We ran DFT-HSE06 on HfTiMoPd (F$\bar{4}$3m, no. 216) and found that its calculated energy band gap is 0.0 eV.
We ran PET-MAD-S 1.6 (machine-learned potential) on KNbS2 (P-6m2) and found that its bulk modulus B$_0$ is 75 GPa.
When Fe$_8$SbAs$_2$P (Imm2, no. 44) is calculated with DFT-HSE06 (remark: doubtful: the cell isn't fully relaxed), the cell volume per atom is 15 Å³ per atom.
When Heusler HfCo$_2$Ga (under uniaxial strain of -3% in the [111] direction) is calculated with r²SCAN+SOC, the total magnetic moment per atom is 0.3 μ_B/atom. Experiment gives unstrained HfCo2Ga (Fm-3m) a saturation moment per atom of 0.15 μB.
When ScZrGe (P4/nmm, no. 129) is calculated with DFT-PBEsol, the c-axis resistivity scaling figure of merit (ρ$_{0λ}$) is 25.43 10⁻¹⁶ Ω m².
When YScSn2 (Pm) is calculated with MS-B86bl, the cell volume per atom is 26 Å³ per atom.
When GaAl4P5 (I-4) (-1.6% biaxial strain in the (001) plane) is calculated with DFT-PBEsol, the lowest zone-center optical phonon frequency (negative if imaginary) is 131.0 cm⁻¹, the average lattice thermal conductivity at 300 K is 36.53 W/(m K), the phonon thermal conductivity perpendicular to the c-axis at 300 K is 36.54 W/(m K), the κ$_L$,c(300 K) is 36.50 W/(m K) and the κ$_l$,avg (300 K, no isotope scattering) is 37.20 W/(m K).
When CsRb2ReO4 (I-4) (+2.4% biaxial strain in the (001) plane) is calculated with DFT-HSE06, the calculated energy band gap is 3.3 eV.
When Ag8SF6 (R-3) (+1.5% biaxial strain in the (10-10) plane, other dimensions held) is calculated with DFT-r2SCAN, the elastic strain energy is 3.154 meV per atom and the avg. in-plane stress (+ = tension) is 2.039 GPa.
When MgTaN$_2$ (I4$_1$/amd, no. 141) is calculated with DFT-r2SCAN, the formation energy is -1.3 eV atom⁻¹.
When SrAu$_2$Al (R$\bar{3}$m, no. 166) (keeping the SrPt$_2$Al lattice) is calculated with HSE12s, the density of states within about 0.2 eV of the Fermi energy is 0.421 states/eV per atom and the average Fermi velocity is 8.259 10⁵ m/s.
We ran DFT-r2SCAN on Mg$_4$ZnS$_3$Se$_2$ (R3m, no. 160) ((0001) in-plane biaxial strain of +0.5%) and found that its static dielectric constant κ is 7.